Calculated properties

With SCAN, we obtain for GaScO3 (space group R-3, #148) a calculated direct gap Eg,dir of 5.018 eV. With hybrid DFT (HSE06), we obtain for Li2Nb4O11 (space group C2/m, #12) (at 9 GPa) a calculated direct gap Eg,dir of 4.037 eV. With hybrid DFT (HSE06), we obtain for Rb2NiF6 (space group Fm-3m, #225) a calculated direct gap Eg,dir of 4.419 eV. With DFT (r2SCAN), we obtain for La2YLuO6 (space group Pm) (on the lattice of La2YScO6) a calculated direct gap Eg,dir of 3.716 eV. With WC, we obtain for pseudocubic CdIn2Se4 (+1% biaxial strain in the (001) plane) a calculated direct gap Eg,dir of 0.796 eV. In experiments on unstrained CdIn2Se4 (P-42m), the smallest direct gap is 1.72 eV (photocurrent spectral response in a photoelectrochemical cell). Calculations on ordered Mo0.75W0.25S2 (space group Imm2, #44) (+1.5% biaxial strain in the (010) plane) with HSEsol yield a calculated direct gap Eg,dir of 1.943 eV. Calculations on CuAlC2O6 (space group R-3, #148) (+1.5% biaxial strain in the (0001) plane) with GW (G₀W₀@PBE) yield a calculated direct gap Eg,dir of 3.400 eV. With HSE03, we obtain for a sheet of Pt2SSe3 a calculated direct gap Eg,dir of 2.123 eV.